DFT results

- NiV2O6 (nickel(II) metavanadate) [C2/m]: r²SCAN+U B_0 65 GPa
- potassium lithium silicide K7LiSi8 [Pa-3]: DFT-r2SCAN density 1.72 g cm⁻³, formation energy ΔE_cp relative to the most competing phases -16 meV per atom, cohesive energy E_c 2.98 eV atom⁻¹
- LaCuO3 [R-3c]: DFT-HSE06 calculated electronic band gap 1.79 eV
- NiZn2 intermetallic [C2/m]: DFT-r2SCAN modulus of rigidity (G) 35 GPa, Young's modulus 96 GPa
- ThAgPO [C2/m]: DFT-r2SCAN B_0 116 GPa
- tin germanide SnGe [F-43m]: r²SCAN+rVV10 net spin moment 0.00 μB/atom
- h-BN [P63/mmc]: HSE06+D3 net spin moment 0.00 μB/atom
- Cs3Lu3HfO8 [P63/m], (0001) surface: DFT-r2SCAN E_surf 0.23 J m-2
- titanium gold carbide Ti4Au5C3 [P-3m1]: DFT-r2SCAN atomic volume 14.0 Å3/atom
- titanium tantalum gold carbide Ti2TaAuC2 [P63/mmc]: DFT-r2SCAN atomic volume 12.9 Å3/atom
- Zr8Co7Bi8 intermetallic [F-43m]: BEEF-vdW atomic volume 21.1 Å3/atom
- Cd4ClHHg3O7 [C2/m]: DFT-HSE06 calculated lowest direct bandgap 1.84 eV
- SnIrI5 [P21]: DFT-r2SCAN B_0 7 GPa
- Rh5Cd2SiB2 [Pmm2], no spin: DFT-r2SCAN atomic volume 13.2 Å3/atom
- cesium iridium zinc arsenide CsIr6Zn4As2 [P4/mmm]: DFT-r2SCAN density 12.31 g cm⁻³, formation energy ΔE_cp relative to the most competing phases 107 meV per atom, cohesive energy E_c 4.49 eV atom⁻¹, DOS at E_F 0.56 per eV per atom
- RePt2 intermetallic [P63/mmc]: DFT-r2SCAN enthalpy of formation -0.08 eV atom⁻¹
- C3Eu4MgP2 [Pnma]: DFT-r2SCAN net spin moment 2.80 μB/atom
- KNa2SbSe3(210) surface [P213]: r²SCAN+rVV10 E_surf 0.40 J m-2
- YAsO4 (yttrium orthoarsenate) [Cmcm]: HSE06 with spin-orbit coupling where it matters, over all directions CBM effective mass 0.49 m0
- lithium magnesium aluminum oxide Li8MgAl10O20 [P-1]: DFT-r2SCAN B_0 158 GPa
- CaF5LaOPb [P3m1]: PBE0 calculated electronic band gap 6.31 eV
- Al3BC [P63/mmc]: r²SCANh calculated electronic band gap 1.12 eV
- Sr2ZnGe2O7 [P-421m]: DFT-r2SCAN atomic volume 14.8 Å3/atom; vs lab value: volume = 14.84 Å³/atom (diffraction)
- CGaS2Zr2 [P-3m1]: DFT-r2SCAN modulus of rigidity (G) 63 GPa, Young's modulus 149 GPa
- Mo3S4 [R-3], neutral S vacancy, S-rich: DFT-r2SCAN energy of formation 2.74 eV
- Ag8Al5F28K2Mn [P2]: r²SCAN+rVV10 density 4.94 g cm⁻³, formation energy ΔE_cp relative to the most competing phases 25 meV per atom, cohesive energy E_c 4.45 eV atom⁻¹
- Ga6SeTe5(11-24) surface [P-62m]: r²SCAN+rVV10 E_surf 0.54 J m-2
- bismuth scandium oxide Bi3ScO6 [R-3]: DFT-r2SCAN net spin moment 0.00 μB/atom
- cesium nickel germanide CsNi3Ge4 [R-3m]: DFT-PBEsol atomic volume 19.3 Å3/atom
- BaClInO3Sr [P4/nmm]: r²SCAN+rVV10 atomic volume 17.9 Å3/atom
- YZrCN [P4/mmm], (110) surface: DFT-r2SCAN E_vac − E_F 3.14 eV
- LaYCu4 intermetallic [C2/m]: DFT-r2SCAN net spin moment 0.00 μB/atom